Crystal & Space group & Case & Theory & Remark & Result & observed \\
\hline
Mg2CdO3 & Immm & - & BLYP & - & volume 11 Å³ per atom & - \\
orthorhombic ZrHfSi$_{2}$ & #47 & - & optB88-vdW & doubtful: it includes the strain energy of another functional's geometry & formation energy -0.4 eV per atom & - \\
rhombohedral SnGe$_{5}$N$_{8}$ & #166 & - & HSE06@PBE & - & calculated band gap 2.5 eV & - \\
monoclinic IrNi$_{7}$Si$_{8}$ & #8 & (001)-plane biaxial strain: +3%, cell clamped out of plane & PBEsol & - & mean distance to the nearest neighbour 2.319 Å; shortest distance from Ir to its first shell of neighbours 2.371 Å; longest distance from Ir to its first shell of neighbours 2.795 Å & - \\
trigonal Ca$_{2}$NF & #164 & - & PBEsol & - & electron effective mass 0.36 electron masses & - \\
orthorhombic CoNi$_{2}$RhAl$_{4}$ & #47 & - & PBE & - & density of states within about 0.4 eV of the Fermi level 0.494 states/eV per atom & - \\
CoNiAl2 & P4/mmm & at 16 GPa & r2SCAN & - & lowest optical phonon at the zone centre (negative if imaginary) 219.4 cm⁻¹ & - \\
VNbC2 & R-3m & - & PBEsol & - & volume 10 Å³ per atom & - \\
monoclinic Bi$_{4}$NO$_{4}$Br & #12 & -3% uniaxial deformation along [010] & PBE & - & volume 20 Å³ per atom & - \\
tetragonal IrCoAl$_{2}$ & #123 & +2% uniaxial deformation along [110] & PBE & - & density of states within about 0.2 eV of the Fermi level 0.242 states/eV per atom; mean Fermi velocity 5.184 10⁵ m/s; spin polarisation near the Fermi level 31.56 %; largest spin moment on one atom 0.395 μB & - \\
tetragonal GeYSbSe$_{4}$ & #119 & - & PW91 & doubtful: so small a gap may close between the k-points & calculated band gap 0.0 eV & - \\
orthorhombic Sn$_{2}$S$_{3}$Te & #46 & shear strain of +3% between the [100] and [001] directions & PBE & - & calculated band gap 0.0 eV & - \\
monoclinic PtNi$_{3}$Si$_{4}$ & #6 & -1.5% (001) biaxial strain & PET-OMat-S (machine-learned potential) & - & volume 13 Å³ per atom & - \\
K2MnO2 & Ibam & - & r2SCAN & - & largest spin moment on one atom 4.310 μB & - \\
PbTiN2 & P3m1 & - & HSE06 & - & calculated band gap 1.0 eV & - \\
orthorhombic TiSi & #65 & - & PBE & - & formation energy -0.5 eV per atom & TiSi (Pnma): formation enthalpy -0.752 eV/atom (direct reaction calorimetry) \\
ReSSe & P-6m2 & - & r2SCAN & - & density of states within about 0.2 eV of the Fermi level 0.821 states/eV per atom & - \\
cubic SbF$_{3}$ & #221 & - & LDA & - & volume 21 Å³ per atom & SbF3 (Ama2): volume 16.76 Å³/atom (diffraction) \\
tetragonal LaYAl$_{2}$O$_{6}$ & #121 & +0.8% (001) biaxial strain & PBE & doubtful & hole mass (harmonic mean over directions) 1.140 m_e & - \\
CsCl-type CsBr & #221 & under 6 GPa & r2SCAN & - & melting point 2264 K & CsBr (Pm-3m) at ambient pressure: melting point 636 °C (approximate) \\
CaTiO3 & P4mm & - & PET-OMat-S+D3(BJ) (machine-learned potential) & - & volume 12 Å³ per atom & CaTiO3 (Pnma): volume 11.18 Å³/atom (298 K, diffraction) \\
B4 ZnO & - & (0001)-plane biaxial strain: -2.4%, cell clamped out of plane & PBEsol & without LO-TO splitting & highest zone-center phonon 573 cm⁻¹ & unstrained ZnO (P63mc): highest zone-centre phonon 551.7 cm⁻¹ (single crystal, 10 K, inelastic neutron scattering) \\
Al4SeS3 & P-3m1 & P-3m1 order with 0% unlike pairs & PET-OMat-S+D3(BJ) (machine-learned potential) & - & energy relative to the P3m1 order -0.019 meV/atom & - \\
InGaN2 & Cm & - & PBEsol & doubtful: it includes the strain energy of another functional's geometry & formation energy -0.2 eV per atom & - \\